Task: estimate the SevenNet-0 (machine-learned potential) result for SrCa<sub>2</sub>As<sub>2</sub> (strontium calcium arsenide) (No. 164).
Answer: arithmetic mean of the Voigt and Reuss shear moduli 11.91 GPa, E<sub>Hill</sub> 31.85 GPa, elastic constant C<sub>11</sub> 48.82 GPa, elastic constant C<sub>12</sub> 29.19 GPa, elastic constant C<sub>13</sub> 26.04 GPa and elastic constant C<sub>33</sub> 38.12 GPa

Task: estimate the PET-OMat-S (machine-learned potential) result for Sc<sub>2</sub>Mg<sub>3</sub>Ge (scandium magnesium germanide) (No. 6).
Answer: enthalpy of formation -0.2 eV atom⁻¹

Q: What does vdW-DF give for AgAu<sub>5</sub>In<sub>4</sub>Sb<sub>4</sub> (silver gold indium antimonide) (No. 2) (+1.5% (100) biaxial strain, out-of-plane dimension fixed)?
A: The N(E) within ~0.4 eV of E<sub>F</sub> is 0.390 states/eV per atom.

When unstrained Ge2SSe (alloy, Pnma) is measured, the band gap is 1.28 eV (optical absorption).
Task: estimate the r2SCAN+rVV10 result for Ge<sub>2</sub>SSe (No. 31) (+1.6% (010) biaxial strain, out-of-plane dimension fixed).
Answer: computed band-gap energy 1.4 eV

Task: estimate the DFT-PBEsol result for intermetallic Ag<sub>2</sub>Al (No. 65) (uniaxially strained by +0.5% along [010]).
Answer: N(E) within ~0.2 eV of E<sub>F</sub> 0.259 states/eV per atom

Task: estimate the OFR2 result for MoRuSi (molybdenum ruthenium silicide) (No. 187).
Answer: atomic volume 14 Å3/atom

Task: estimate the DFT-HSE06 result for Mg2SnSiAs4 (I-42m).
Answer: computed band-gap energy 0.8 eV

Q: What does BEEF-vdW give for intermetallic ScPt<sub>6</sub>Bi (No. 123)?
A: The enthalpy of formation is -0.5 eV atom⁻¹.

Task: estimate the MACE-MPA-0 (machine-learned potential) result for intermetallic LaCoGa<sub>5</sub> (No. 123).
Answer: arithmetic mean of the Voigt and Reuss shear moduli 51.45 GPa, E<sub>Hill</sub> 125.2 GPa, elastic constant C<sub>11</sub> 153.3 GPa, elastic constant C<sub>12</sub> 29.59 GPa, elastic constant C<sub>13</sub> 39.97 GPa and elastic constant C<sub>33</sub> 138.7 GPa

Task: estimate the EAM (force field) result for intermetallic MoW<sub>6</sub>Al (No. 123) (remark: without LO-TO splitting).
Answer: highest optical phonon frequency at Γ 306 cm⁻¹

Task: estimate the DFT (LDA) result for CuSiBiS (No. 160).
Answer: enthalpy of formation -0.1 eV atom⁻¹

Task: estimate the DFT-r2SCAN result for AuTl (Pnma).
Answer: atomic volume 24 Å3/atom

Task: estimate the DFT-r2SCAN result for intermetallic Zr<sub>2</sub>Ti<sub>2</sub>IrCu (No. 123).
Answer: atomic volume 17 Å3/atom

Q: What does DFT-r2SCAN give for TlInF6 (R-3) (on the lattice of BiInF6)?
A: The computed band-gap energy is 3.3 eV.

Task: estimate the DFT-r2SCAN result for CrCo2Ni9 (P4/mmm).
Answer: magnetic moment per atom 1.1 μB per atom

Q: What does RPA@r2SCAN give for TiAgPtAl (I-4m2)?
A: The enthalpy of formation is -0.6 eV atom⁻¹.

Task: estimate the SevenNet-0 (machine-learned potential) result for intermetallic Co<sub>2</sub>Ga<sub>3</sub> (No. 164) (uniaxially strained by +2% along [0001]).
Answer: atomic volume 14 Å3/atom

Q: What does mBEEF give for TiCo<sub>4</sub>Ge<sub>3</sub> (titanium cobalt germanide) (No. 139) (+2.4% isotropic strain within the (001) plane)?
A: The computed band-gap energy is 0.0 eV.

Q: What does SevenNet-l3i5 (machine-learned potential) give for NaLi2CrF6 (R-3)?
A: The atomic volume is 12 Å3/atom.

Task: estimate the DFT-PBEsol result for a sheet of GeSb2Te4 (-2% uniaxial strain along a shortest lattice vector).
Answer: reciprocal of the direction-averaged inverse hole effective mass 0.227 m₀, energy relative to the unstrained structure 2.709 meV/atom and 2D uniaxial stress σ (positive in tension) -1.878 N/m

Task: estimate the PET-OMat-S (machine-learned potential) result for intermetallic Ta<sub>3</sub>Cu<sub>5</sub> (No. 65) (remark: doubtful: it relaxed to a cell whose proportions differ from the given one's by over 8%; without LO-TO splitting).
Answer: highest optical phonon frequency at Γ 217 cm⁻¹

Q: What does TM give for magnesium cyanamide (No. 166) (uniaxially strained by -3% along [0001])?
A: The atomic volume is 11 Å3/atom.

Task: estimate the DFT-r2SCAN result for Ga<sub>3</sub>AlNSb<sub>3</sub> (No. 160).
Answer: reflectance at 589 nm 32.48 %, refractive index at 589 nm 3.530, extinction coefficient k at 589 nm 0.625, refractive index at 193 nm 1.091 and extinction coefficient k at 193 nm 2.320

Q: What does HISS give for intermetallic Ti<sub>5</sub>Sn (No. 65)?
A: The atomic volume is 18 Å3/atom.